Simulation summary

Calculations on Cu3BiS4 in I-42m with DFT-PBEsol yield a volume of 20 Å³ per atom.
With HISS, we obtain for Sc2V2O7 in C2/m a volume of 13 Å³ per atom.
With Tersoff (force field), we obtain for GeSi₅ in Imm2 (at 6 GPa) a volume of 19 Å³ per atom.
Calculations on CaAg₂In in I4/mmm with GAM yield a volume of 23 Å³ per atom.
With DFT (LDA), we obtain for MgPd2Ga in P63/mmc a volume of 16 Å³ per atom.
With hybrid DFT (HSE06), we obtain for InAl₃P₂Bi₂ in Amm2 a volume of 27 Å³ per atom.
With DFT-PBEsol, we obtain for La₂AuAl₇ in P4mm a volume of 21 Å³ per atom.
Calculations on ordered Si₂.₅Ge₁.₅C in R3m (at 8 GPa) with GFN1-xTB (tight binding) yield a volume of 17 Å³ per atom.
With SevenNet-0 (machine-learned potential), we obtain for Rb₂AuCuSe₂ in C2/m (+2% uniaxial strain along [001]) a volume of 35 Å³ per atom.
With DFT (r2SCAN), we obtain for Hf₈CoRhZn₂ in I4/mmm a volume of 19 Å³ per atom.
With PET-OMat-S (machine-learned potential), we obtain for TaMoAuPt in Pmmm a volume of 16 Å³ per atom.
Calculations on V₂SiMoC₄ in P3m1 with PET-OMat-S (machine-learned potential) yield a volume of 12 Å³ per atom.
Calculations on hcp Al in P6₃/mmc with DFT-PBEsol yield a volume of 16 Å³ per atom. In the lab, Al (Fm-3m) shows a volume of 16.41 Å³/atom (diffraction).
Calculations on TeOF₂ in Pca2₁ with r2SCAN+D3(BJ) yield a volume of 16 Å³ per atom. Experimentally, TeOF2 (P21) has a volume of 15.07 Å³/atom (diffraction).
Calculations on MgZnInSn in P3m1 with DFT (LDA) yield a volume of 23 Å³ per atom.
With GFN1-xTB (tight binding), we obtain for wurtzite BP (-1.6% uniaxial strain along [11-20]) a volume of 12 Å³ per atom. In experiments on unstrained BP (F-43m), the volume is 11.68 Å³/atom (diffraction).
With DFT (r2SCAN), we obtain for In₂Ga₂N₃As in Pmm2 (+3.6% biaxial strain in the (010) plane) a volume of 17 Å³ per atom.
Calculations on Mg₄Zn₃O₇ in I4/mmm (-3% biaxial strain in the (001) plane) with DFT (r2SCAN) yield a volume of 9 Å³ per atom.
With SevenNet-0 (machine-learned potential), we obtain for Ca₂ZnTe₂S in Immm a volume of 28 Å³ per atom.
Calculations on NbAuAl2 in P4/mmm (-2% biaxial strain in the (100) plane) with rMS-RPBEl yield a volume of 16 Å³ per atom.
Calculations on AgZnVS₃O in P1 with DFT-PBEsol yield a volume of 21 Å³ per atom.
With PET-MAD-S 1.6+D3(BJ) (machine-learned potential), we obtain for Mg₃SeTe₂ in I4̄m2 a volume of 31 Å³ per atom.
Calculations on Bi₂OS₂ in Cmc2₁ with PET-OMat-S (machine-learned potential) yield a volume of 23 Å³ per atom.
With PET-OMat-S+D3(BJ) (machine-learned potential), we obtain for FeO₄ in I4̄2m (at 6 GPa) a volume of 11 Å³ per atom.
With hybrid DFT (HSE06), we obtain for Ta₂AlC MAX phase in P6₃/mmc a volume of 14 Å³ per atom.
Calculations on Sc₂Ru₃Sn in Cmmm with DFT (r2SCAN) yield a volume of 16 Å³ per atom.
Calculations on NaBr₃ in P1̄ with PET-OMAD-S (machine-learned potential) yield a volume of 33 Å³ per atom.
With SevenNet-l3i5 (machine-learned potential), we obtain for Pd₄S in P4̄2₁c (-1% uniaxial strain along [110]) a volume of 15 Å³ per atom.
Calculations on ZnS in P3m1 with DFT-PBEsol yield a volume of 19 Å³ per atom. In the lab, ZnS (8-layer polytype, P63mc) shows a volume of 19.71 Å³/atom (diffraction).
With hybrid DFT (HSE06), we obtain for MgGa₂Se₄ in P4̄2m a volume of 26 Å³ per atom.
With DFT (r2SCAN), we obtain for In3GaNAs3 in P3m1 a volume of 24 Å³ per atom.
With Stillinger-Weber (force field), we obtain for Cd₃ZnSeTe₃ in R3m a volume of 31 Å³ per atom.